Crystal & Space group & Case & Method & Computed direct gap E$_{g}$,dir [eV] & observed \\
\hline
cubic calcium difluoride & - & [001], [110] shear strain component = +2.25% & r2SCAN & 8.280 & unstrained CaF2 (Fm-3m): smallest direct gap 12.1 eV (far-UV reflectance) \\
magnesium monoxide (MgO) & P6$_{3}$/mmc & - & HSE06@PBE & 4.346 & MgO (Fm-3m): band gap 7.6 eV \\
anti-CdCl2-type dicesium oxide & - & - & HSE06 & 2.553 & smallest direct gap 2.2 eV (powder, 4.2 K, optical absorption) \\
lanthanum(III) iodide (LaI$_{3}$) & P6$_{3}$/m & - & PBE0 & 3.829 & - \\